Computed values

Experimentally, YIr2 (Fd-3m) has a formation enthalpy of -178 kJ/mol (give or take 0.029, by direct-synthesis calorimetry). C15 YIr2 (space group Fd-3m, #227) was studied in B3LYP, where its formation energy equals -1.01 eV/atom.

Experimentally, Cu3N (Pm-3m) has a formation enthalpy of 17.78 kcal/mol (298 K). anti-ReO3 Cu3N was studied in PBE0, where its formation energy equals 0.18 eV/atom.

In experiments on CuFe2O4 (tetragonal, I41/amd), the formation enthalpy is -969 kJ/mol (298 K). inverse spinel CuFe2O4 (space group Imma) was studied in HSEsol, where its formation energy equals -1.48 eV/atom.

Experimentally, AuI (P42/ncm) has a formation enthalpy of 0 eV/atom (298 K). AuI (space group P4_2/ncm, #138) was studied in PBE+D3, where its formation energy equals 0.04 eV/atom.

NbIr (space group P4/mmm) was studied in OFR2, where its formation energy equals -0.56 eV/atom.

defect chalcopyrite HgGa2Se4 was studied in r2SCAN-L, where its formation energy equals -0.56 eV/atom.

CaMn2O4 (space group Pbcm, #57) was studied in MS2, where its formation energy equals -2.33 eV/atom.

MoSi2-type Hf2Cu (space group I4/mmm, #139) was studied in rev-vdW-DF2, where its formation energy equals -0.17 eV/atom.

calcite-type FeBO3 was studied in PBE0, where its formation energy equals -2.13 eV/atom.

Within HSE06, C15 ZrV2 (space group Fd-3m) is found to have a formation energy of -0.07 eV/atom.

Experiment gives YN (Fm-3m) a formation enthalpy of -71.5 kcal/mol (fcc, 298 K). rock-salt YN (space group Fm-3m) was studied in PBEsol, where its formation energy equals -1.86 eV/atom.

Within PBE+D3, Pb4V2O4(Se2O5)(SeO3)4 (space group Fdd2, #43) (remark: D3 may have made this false) is found to have a formation energy of -1.28 eV/atom.

Measurements on Bi2S3 (Pnma) find a formation enthalpy of -143.1 kJ/mol (bismuthinite). Within PET-OMATPES (a learned potential that was trained on r2SCAN), at its own relaxed structure and not DFT's, bismuthinite (Bi2S3) (space group Pnma) is found to have a formation energy of -0.42 eV/atom.

L12 LaPd3 (space group Pm-3m) was studied in PBE+D3, where its formation energy equals -0.80 eV/atom.

Within HSE06+D3, skutterudite IrAs3 is found to have a formation energy of -0.58 eV/atom.

Within HSE06+D3, Pb4(BO3)2(SO4) (space group P2_1/c, #14) is found to have a formation energy of -1.71 eV/atom.